Compound	Space group	Case	Theory	Remark	Result	expt.
AuAsTe	C2/c	-	r2SCAN meta-GGA	doubtful	electron band mass 0.20 m_0	-
C4H8CuN2O4	P21/c	at 2 GPa	r²SCAN+D3(BJ)	-	average volume per atom 7.5 Å3/atom	C4H8CuN2O4 (P21/c) at ambient pressure: volume 8.43 Å³/atom (298 K, diffraction)
In2GaSbAs4	I-42m	-	r2SCAN meta-GGA	-	crystal density 5.287 g cm⁻³; mean NN distance 2.549 Å; lattice parameter a 6.210 Å; unit-cell parameter c 11.74 Å; average Sb-site bond length (4 nearest neighbors) 2.802 Å	-
half-Heusler MnPtSn	F-43m	-	DFT (PBEsol)	-	elastic-constant Debye temperature TD 209.7 K	-
strontium titanium iron oxide (Sr3TiFe2O9)	P4/mmm	+0.8% strain applied along the [110] axis	HSE06 hybrid DFT	-	largest atomic spin magnetic moment 3.693 μ_B	-
tantalum titanium vanadium oxide (Ta2TiVO8)	Cmmm	-	DFT (PBEsol)	-	electronic DOS in a window of about ±0.4 eV centered on the Fermi energy 0.451 states/eV per atom; spin polarization around the Fermi energy 61.35 %; largest atomic spin magnetic moment 1.667 μ_B	-
CrRhNi2 intermetallic	F222	(001)-plane biaxial strain: -2.4%	r2SCAN meta-GGA	-	lattice parameter a 4.986 Å; length of lattice vector b 4.987 Å; unit-cell parameter c 7.494 Å; crystal density 9.705 g cm⁻³; mean NN distance 2.493 Å; smallest first-neighbour distance of chromium 2.493 Å	-
ScAuAl intermetallic	P-62c	(10-10)-plane biaxial strain: -1.6%	HSE06 hybrid DFT	-	average volume per atom 18.2 Å3/atom	-
ordered Sc0.25Ga0.25Al0.5N	C2/m	-	r2SCAN meta-GGA	-	hole effective mass mh* harmonically averaged over directions 0.535 m_0	-
yttrium indium sulfide (Y3InS6)	Cmc21	-2.25% axial strain along [100] at fixed cross-section	r2SCAN meta-GGA	doubtful	hole effective mass mh* harmonically averaged over directions 0.630 m_0	-
Hf2Zr2S5Se3	Pm	+1.5% shear strain between [100] and [010]	PET-OMAD-S+D3(BJ) (machine-learned potential)	-	energy difference ΔE with respect to the unstrained lattice 0.724 meV per atom; τ_shear 0.745 GPa	-
2H-copper aluminum oxide	-	(10-10)-plane biaxial strain: +1.5%	HSE06 hybrid DFT	-	calculated minimum direct band gap 3.970 eV; energy difference ΔE with respect to the unstrained lattice 6.313 meV per atom; half-trace of the in-plane stress tensor (compression negative) 6.856 GPa	-
ordered In0.4Al0.6P0.8Sb0.2	Imm2	-	optB88-vdW	-	formation energy per atom -0.42 eV atom⁻¹	-
Rh7Ag intermetallic	Fm-3m	-	DFT (PBEsol)	-	electronic DOS in a window of about ±0.2 eV centered on the Fermi energy 1.563 states/eV per atom	-
Co3PtNi2 intermetallic	I41/amd	-	DFT (PBEsol)	-	average volume per atom 11.3 Å3/atom	-
Ag7In intermetallic	Fm-3m	-	MS1	-	formation energy per atom -0.05 eV atom⁻¹	-
ordered CaAuGa1.5Al0.5	Cm	at 4 GPa	SevenNet-0 (machine-learned potential)	-	average volume per atom 19.3 Å3/atom	-
alpha-cristobalite germanium dioxide	-	-	DFT (PBEsol)	-	average volume per atom 14.9 Å3/atom	GeO2 (P42/mnm): volume 9.23 Å³/atom (diffraction)
PbGeSi3	C2/m	-	SOGGA11	-	average volume per atom 23.7 Å3/atom	-
molybdenum zirconium nitride (MoZr2N)	Immm	-	MACE-MPA-0 (machine-learned potential)	-	average volume per atom 16.8 Å3/atom	-
Hf2Sn	I4/mmm	+3% biaxial strain in the (001) plane, other dimensions held	r2SCAN meta-GGA	-	mean NN distance 3.106 Å; smallest first-neighbour distance of tin 3.106 Å; longest Sn–X distance (X = first-shell neighbor) 3.773 Å	-
Mo2RhCo intermetallic	P4/mmm	-	RPA@r²SCAN	-	formation energy per atom -0.02 eV atom⁻¹	-
SrPbZn2O2S2	P3m1	-	r²SCAN+rVV10	-	photon energy at which the absorption coefficient reaches 10 μm⁻¹ 3.382 eV; power reflection coefficient at 589 nm 19.40 %; RI at 589 nm 2.574; extinction coefficient κ (λ = 589 nm) 0.000; RI at 193 nm 2.279; extinction coefficient κ (λ = 193 nm) 1.361	-
copper germanium sulfide (Cu2GeS3)	Imm2	at 2.5 GPa	DFT (PBEsol)	-	electronic DOS in a window of about ±0.2 eV centered on the Fermi energy 0.089 states/eV per atom	-